At the DFT-PBEsol level, ZrNbN2 (space group P4/mmm) (+0.5% biaxial strain in the (001) plane) shows a lattice parameter a of 3.172 angstrom, a lattice constant c of 4.453 angstrom, a volumetric mass density of 7.861 g cm⁻³, a ⟨d_NN⟩ of 2.226 angstrom, a shortest center-to-vertex distance in the Zr coordination polyhedron of 2.226 angstrom and a d_max from Zr to its first coordination shell of 2.243 angstrom. At the DFT (LDA) level, L12 Ag3Au (space group Pm-3m) (remark: without LO-TO splitting) shows a maximum zone-center phonon frequency (no LO-TO splitting) of 188 cm⁻¹. According to DFT-PBE, a nanosheet of ordered GaSe0.5S0.5 has a conduction-band effective mass of 0.20 mₑ. At the PBE0@PBE level, a nanosheet of HfSn2S5Se (-2.4% biaxial strain in its plane) shows an E_vac − E_CBM of 4.74 eV. At the revTPSS level, manganese bismuthide (MnBi) (space group P6_3/mmc, #194) (at 4.5 GPa) shows a volume of 20.9 Å³/atom. Experimentally, MnBi (P63/mmc) at ambient pressure has a volume of 24.50 Å³/atom (diffraction). At the DFT (LDA) level, disilver selenide (Ag2Se) (space group Cmcm, #63) (started as Pnma) shows a G_Hill of 11.77 GPa, an isotropic Young's modulus in the Voigt–Reuss–Hill (VRH) scheme of 31.87 GPa, a total-energy difference E − E_Cmcm of 0.72 meV/atom, a Poisson's ratio (Voigt–Reuss–Hill average) of 0.354, a longitudinal sound speed in the polycrystalline material of 2.574 km s⁻¹ and a transverse wave speed c_T in a polycrystalline solid of 1.224 km s⁻¹. At the PBE+D3(BJ) level, VSn2S3Se3 (space group P3m1, #156) (-1.2% uniaxial strain along [1-100]) shows a N(E) within ~0.2 eV of E_F of 0.236 states/eV per atom, a spin polarization near the Fermi level of 73.35 %, a maximum atom-resolved spin moment of 1.226 Bohr magnetons, a strain energy of 0.963 meV/atom and an applied uniaxial stress (σ > 0 for tension) of -1.214 GPa. At the DFT-PBE level, HfZrCr2N4 (space group Pmm2) shows a N(E) within ~0.2 eV of E_F of 0.445 states/eV per atom, a spin polarization near the Fermi level of 28.81 % and a maximum atom-resolved spin moment of 2.018 Bohr magnetons.